- LaZrPd6 in P4/mmm, neutral vacant palladium site (next to 4 La and 8 Pd), supercell of 32 atoms: LDA density of states within about 0.4 eV of the Fermi energy 0.210 states/eV per atom
- Ti8ZnSb2 (001) in C2/m, 12.7 Å thick: r2SCAN+rVV10 density of states within about 0.2 eV of the Fermi energy 1.212 states/eV per atom
- Cs2KIrF6 (110) in Fm-3m, 6.4 Å thick: optPBE-vdW (remark: doubtful: it includes the strain energy of another functional's geometry) surface energy 0.48 J/m2
- AuAgCuIn (11-20) in P3m1, 6.0 Å thick: r2SCAN+SOC (remark: doubtful) density of states within about 0.2 eV of the Fermi energy 0.340 states/eV per atom
- Ga6AlP2As5 in Cm, selenium substituting for phosphorus (next to 1 Al and 3 Ga), site fraction 1/6: r2SCAN lattice constant a 17.32 Å, unit-cell parameter b 3.993 Å, cell length c 9.749 Å, ⟨d⟩ from the doped site to its 4 NNs 2.555 Å, volumetric strain based on volume per atom 1.452 %
- Ba3Sr2Al5Sn in P-6m2, Si substituting for Al (4-fold site), 1 in 20: PBEsol density of states within about 0.4 eV of the Fermi energy 0.477 states/eV per atom
- CaMg5Sc4 in P4/mmm, neutral vacant magnesium site (site 3 of 3), 40-atom supercell, referenced to the pure elements: r2SCAN+D3(BJ)-ATM energy of formation 2.01 eV
- ordered Hf1.5Zr0.5N in C2/m, carbon substituting for nitrogen (next to 4 Hf and 2 Zr), site fraction 1/12: HSE06 substitution energy 1.71 eV
- In2Ga6P3As5 in P1: PBEsol calculated widest gap in the density of states around E_F 0.460 eV, calculated ε(lowest unoccupied) − ε(highest occupied) 0.460 eV
- Hf2CuGe (010) in P21/m, 11.2 Å thick: PBEsol workfunction 3.89 eV
- RhPt3In (001) in Cmcm, 5.9 Å thick: PBEsol workfunction 5.20 eV
- I in P2/c, neutral iodine self-interstitial, supercell of 32 atoms: PBEsol+D3 calculated widest gap in the density of states around E_F 0.440 eV, calculated ε(lowest unoccupied) − ε(highest occupied) 0.000 eV [experiment: undoped I (Cmce): band gap 1.3 eV]
- TaPt2Ni in Pmmn: PBEsol density of states within about 0.2 eV of the Fermi energy 0.502 states/eV per atom, Voigt–Reuss–Hill shear modulus 105.2 GPa, VRH-averaged elastic modulus E 280.4 GPa, ν (Hill average) 0.332, longitudinal sound velocity v_l (polycrystalline) 4.781 km s⁻¹, transverse acoustic velocity v_T in polycrystalline form 2.398 km s⁻¹
- NaAlSi in P4/nmm, (100) surface, 10.3 Å film: r2SCAN surface energy 0.72 J/m2
- AuAl (100) in Pnma, 15.5 Å thick: v2-sregTM density of states within about 0.2 eV of the Fermi energy 0.285 states/eV per atom
- In2GaAlN4 in Amm2, neutral N vacancy (next to 2 Ga and 2 In), 32-atom cell: HSE06 calculated widest gap in the density of states around E_F 2.211 eV, calculated ε(lowest unoccupied) − ε(highest occupied) 0.000 eV
- Mg2Pd3Zn4 in C2/m, (001) surface, 15.0 Å film: r2SCAN calculated energy band gap 0.00 eV
- Ti3In in Fm-3m, neutral antisite indium on the titanium sublattice (next to 4 In and 4 Ti), supercell of 32 atoms: BEEF-vdW (remark: doubtful) net spin magnetization integrated over the cell 17.59 μB
- TiW6 (11-20) in R-3, 17.6 Å thick: r2SCAN workfunction 4.55 eV
- Zr4CuGa (101) in P4/mcc, 8.1 Å thick: optB88-vdW density of states within about 0.2 eV of the Fermi energy 1.100 states/eV per atom
- Ba2WO5 in Pnma, Pd substituting for W, 1 in 4: r2SCAN calculated widest gap in the density of states around E_F 1.703 eV, calculated ε(lowest unoccupied) − ε(highest occupied) 0.000 eV [experiment: undoped Ba2WO5 (Pnma): band gap 3.9 eV (powder, UV-vis diffuse reflectance)]
- Mo5CrC6 in Imm2, phosphorus substituting for carbon (next to 1 Cr and 5 Mo), site fraction 1/12: PET-MAD-S 1.6 (machine-learned potential) substitution energy 0.45 eV
- Ti2TaSi5Ge in P1: HSE03 calculated energy band gap 0.00 eV
- Ta5Ru7 in P-3m1: r2SCAN density of states within about 0.4 eV of the Fermi energy 1.029 states/eV per atom
- GaAl2P3 in Cmc21, (010) surface, 10.0 Å film: HISS+SOC calculated E_g^dir 2.853 eV
- Co2Pd6Ni (100) in Fmmm, 7.6 Å thick: HSE06 calculated energy band gap 0.00 eV
- Zr3AlN in Cmcm: PBEsol Debye temperature derived from elastic moduli 500.0 K
- La2AlInSe4 in Pm: r2SCAN average volume per atom 25.9 Å³ per atom
- Y2Co2In in C2/c: PBEsol E_f -0.33 eV/atom
- AgCu8 (0001) in R-3, 18.8 Å thick: PBEsol density of states within about 0.2 eV of the Fermi energy 0.319 states/eV per atom
- ScBN2 (001) in C2/m, 14.6 Å thick: PBEsol density of states within about 0.2 eV of the Fermi energy 0.132 states/eV per atom
- orthorhombic KNbO3, zirconium substituting for niobium, site fraction 1/8: MACE-MPA-0 (machine-learned potential) substitution energy -0.53 eV